Simulation summary

HSEsol gives TlAsSe2 (P21/c) a computed min. direct gap of 1.41 eV.
Experiment gives HgIn2Se4 (I-4) a band gap of 1.58 eV (experimental column of Table 2). B3LYP gives mercury indium selenide (HgIn2Se4) (I-4) a computed min. direct gap of 1.64 eV.